Computed values

Crystal	Symmetry	System	Theory	Remark	Energy of formation [eV/atom]	measured
SnSi2	I4/mmm	-	PBE	-	0.40	-
CaCdAsI	P-6m2, no. 187	-	MACE-MPA-0 (machine-learned potential)	-	-0.66	-
ordered Cd0.125Hg0.25Zn0.625S	Pm, no. 6	-	PET-OMat-S (machine-learned potential)	-	-0.60	-
ordered Ti0.5Zr0.5O2	R-3m, no. 166	-	SevenNet-0+D3(BJ) (machine-learned potential)	-	-3.15	ZrTiO4 (Pbcn): formation enthalpy = -2024.1 kJ/mol (298 K)
ordered CaCd0.5Zn0.5O2	Pm, no. 6	-	PBE	-	-2.01	-
ordered ZnS0.2Te0.8	R3m, no. 160	-	LDA	-	-0.45	-
SrPbSn2O6	P4/mmm, no. 123	-	r2SCAN	-	-2.00	-
Re2N	P63/mmc, no. 194	-	LAK	doubtful: it includes the strain energy of another functional's geometry	-0.01	Re2N (phase not stated): formation enthalpy = 4.1 kJ/mol, or 0.014 eV/atom (298 K)
Pb3HfZr2S9	Cmmm	-	PET-MAD-S 1.6 (machine-learned potential)	-	-1.19	-
ZrSnS2Se2	-	nanosheet	PET-MAD-S 1.6 (machine-learned potential)	-	-1.05	-
cubic perovskite TlGeI3	-	-	PBEsol	-	-0.54	-
AgCd2CCl	Imma, no. 74	Cm configuration	PBE+D3(BJ)	doubtful: it includes the strain energy of another functional's geometry	0.23	-
TaNb2PO10	Pm, no. 6	-	MS2	doubtful: it includes the strain energy of another functional's geometry	-2.40	-
SnGe2Se2Te	Immm	-	MACE-MPA-0 (machine-learned potential)	-	-0.22	-
Na3F2Cl	C2/m	-	r2SCAN	-	-2.59	-
SnSi5C6	R3	-	PBEsol	-	-0.05	-
WMoCoB2	Cmmm, no. 65	-	SevenNet-l3i5 (machine-learned potential)	-	-0.41	-
HfSnGe2O8	I-4, no. 82	-	PBE	-	-2.02	-
W3Ti2	Fmmm, no. 69	-	PET-OMAD-S (machine-learned potential)	-	0.02	-
W3MoS8	Imm2	-	PBE	doubtful: it includes the strain energy of another functional's geometry	-0.88	-
ordered CuS0.5Se0.5	P3m1, no. 156	-	PBEsol	-	-0.18	-
fluorite-type Al2Pt	-	-	PET-OMat-S (machine-learned potential)	-	-0.90	formation enthalpy = -252 kJ/mol (quoted from the de Boer and Pretorius compilations)
GeS	P63/mmc, no. 194	-	r2SCAN+rVV10	-	-0.12	GeS (Pnma): formation enthalpy = -69 kJ/mol (298 K)
Pd2RuNiGe2	P-6m2	-	LDA	doubtful: it includes the strain energy of another functional's geometry	-0.24	-